{"compound": "Ba2ZrMoO6", "space_group": "Fm-3m, No. 225", "system": "uniaxially strained by -3.6% along [111]", "method": "PW91", "total magnetic moment per atom [μ_B/atom]": 0.07}
{"compound": "CrF2", "space_group": "P21/c", "system": "+0.75% uniaxial strain along [100]", "method": "DFT (PBE)", "total magnetic moment per atom [μ_B/atom]": 1.33}
{"compound": "Fe3Co2Ni", "space_group": "P4/mmm, No. 123", "method": "WC", "total magnetic moment per atom [μ_B/atom]": 2.07}
{"compound": "TaIrCoNi", "space_group": "Pmmm, No. 47", "method": "DFT (PBE)", "total magnetic moment per atom [μ_B/atom]": 0.14}
{"compound": "Cr3Co3Bi2", "space_group": "P-6m2, No. 187", "method": "DFT (PBEsol)", "total magnetic moment per atom [μ_B/atom]": 0.35}
{"compound": "FePd", "space_group": "P6_3/mmc, No. 194", "method": "TPSS", "total magnetic moment per atom [μ_B/atom]": 1.61, "experiment": "FePd (alloy, Fm-3m): saturation moment per atom 1.685 μB (magnetic induction)"}
{"compound": "Ni3Sb4O6F6", "space_group": "I-43m", "method": "DFT (r2SCAN)", "total magnetic moment per atom [μ_B/atom]": 0.10}
{"compound": "FePtNi2", "space_group": "Pmm2, No. 25", "method": "LAK", "total magnetic moment per atom [μ_B/atom]": 1.33}
{"compound": "RbMnAs3O9", "space_group": "P-6c2", "method": "PBE+U", "total magnetic moment per atom [μ_B/atom]": 0.00}
{"compound": "FePtPdNi", "space_group": "Pmmm", "method": "DFT (PBEsol)", "total magnetic moment per atom [μ_B/atom]": 1.18}
{"compound": "SnFeGe", "space_group": "Ima2", "system": "spins ferromagnetic", "method": "DFT (PBEsol)", "total magnetic moment per atom [μ_B/atom]": 0.44}
{"compound": "Pb2RuTaO6", "space_group": "P4/mmm, No. 123", "method": "SCAN", "total magnetic moment per atom [μ_B/atom]": 0.10}
{"compound": "Fe2CoNi", "space_group": "P4/mmm, No. 123", "system": "uniaxially strained by -0.5% along [001]", "method": "DFT-LDA", "total magnetic moment per atom [μ_B/atom]": 1.90}
{"compound": "NiAs-type CrSe", "system": "sheared by +5.4% between the [1-100] and [0001] axes", "method": "LAK", "remark": "not the ground state", "total magnetic moment per atom [μ_B/atom]": 2.00}
{"compound": "HFeO2", "space_group": "Pmn21", "method": "DFT (PBE)", "total magnetic moment per atom [μ_B/atom]": 0.25}
{"compound": "GdCo4B4", "space_group": "P4_2/nmc, No. 137", "method": "DFT (PBE)", "total magnetic moment per atom [μ_B/atom]": 0.80}